Calculated properties

PBEsol gives monoclinic BaCdB$_{2}$O$_{5}$ [#5] a transverse sound velocity v$_{t}$ of the polycrystalline aggregate of 1.799 km s⁻¹ and a Debye temperature derived from elastic moduli of 252.1 K.
HSE06 gives tetragonal BaPt$_{3}$Ga$_{4}$ [#123] a theoretical band gap of 0.00 eV.
PBEsol predicts that tetragonal AgGaGeSe$_{4}$ [#82] has a theoretical minimum direct energy gap of 1.041 eV. When Ag0.5Ga0.5Ge0.5Se2 (alloy, I-42d) is measured, the band gap is 1.85 eV (optical absorption).
PET-OMat-S (machine-learned potential) predicts that rhombohedral ordered Cd$_{0.5}$Hg$_{0.25}$Zn$_{0.25}$S [#160] (uniaxial strain ∥ [1$\bar{1}$00]: +3%) has a volume of 25.1 Å3/atom.